Simulation summary

alpha-caesium chloride (Pm-3m), -1.5% (111) biaxial strain by r²SCAN → V/N 34.9 Å^3/atom [experiment: unstrained CsCl (Pm-3m): volume = 35.04 Å³/atom (diffraction)]
Mn2LaGe2C (P4/mmm) by MACE-MPA-0 (machine-learned potential) → lowest zone-center optical phonon frequency (negative if imaginary) 53.65 cm-1
Pb4C3Ge (P-4m2), +3% (001) biaxial strain by PBE+D3(BJ) → calculated band gap 0.00 eV
Hg4SSeTe2 (R3m) by PET-OMAD-S (machine-learned potential) → compression modulus 45 GPa
half-Heusler PtTiGe (F-43m), -0.8% (001) biaxial strain by PBE → V/N 17.9 Å^3/atom
tungsten(IV) oxide, 2D form by r²SCAN → calculated direct band gap 2.068 eV
In3PAs2 (P3m1) by HSE06 → calculated direct band gap 0.486 eV [experiment: In3PAs2 (alloy, F-43m): band gap = 0.7 eV (0 K, transmission edge and photoluminescence)]
MoOS (F-43m) by PBE0@PBE → calculated band gap 2.67 eV
Zn2ScSe3F (P-6m2) by PBEsol → heat of formation -1.32 eV atom⁻¹
Ir3Nb (Pm-3m) by r²SCAN → V/N 14.9 Å^3/atom [experiment: volume = 14.72 Å³/atom (diffraction)]
Ge2SiN4 (Cc), -0.5% (001) biaxial strain by PET-OMat-S (machine-learned potential) → V/N 10.9 Å^3/atom
Ga3AlO6 (Cm), +2% uniaxial strain along [010] by PBEsol+D3(BJ) (remark: doubtful) → directional harmonic mean hole mass ⟨1/m_h*⟩⁻¹ 3.527 m₀
GeSiS4 (P-4m2) by LDA → effective mass of electrons 0.39 m₀
Ti4Si3Ge (P2/m) by PET-OMAD-S (machine-learned potential) → V/N 14.5 Å^3/atom
Al2GaN2P (P21), +1% strain applied along the [100] axis by PBE → longest P bond length in the first coordination shell 2.367 Å, average Poisson strain -0.262 %
Ge2CO6 (C222), on the lattice of Si2CO6 by r²SCAN → effective mass of electrons 0.52 m₀
Hg4SSe2Te (P3m1) by PBEsol → isotropic shear modulus μ (Hill approximation) 12.83 GPa, VRH Young's modulus 35.36 GPa, second-order elastic constant C11 65.86 GPa, second-order elastic constant C12 42.44 GPa, second-order elastic constant C13 35.02 GPa, second-order elastic constant C33 77.73 GPa
Fe6SnPb2Si3 (P3m1), on the lattice of Fe6SnGe2Si3 by PBE → net magnetic moment μ 0.52 μB per atom
CaPd2P2 (I4/mmm), +3% biaxial strain in the (001) plane by PBEsol (remark: without LO-TO splitting) → highest optical phonon frequency at Γ 433 cm-1
Ta2Si4C3Ge3 (P3m1) by optB88-vdW → heat of formation 0.17 eV atom⁻¹
Sb10Te3 (R-3m), +3% (0001) biaxial strain by PBEsol → V/N 31.3 Å^3/atom [experiment: unstrained Sb10Te3 (R-3m): volume = 30.84 Å³/atom (293 K, diffraction)]
Zn7Au4Gd3 (Immm) by PBE+U → net magnetic moment μ 1.57 μB per atom
GaInTe2 (I222), -1% strain applied along the [100] axis by PBE (remark: doubtful: the gap is so narrow that the bands may be crossed or inverted) → calculated direct band gap 0.054 eV
In2PSb (R3m), pressurized to 8 GPa by LDA → V/N 26.3 Å^3/atom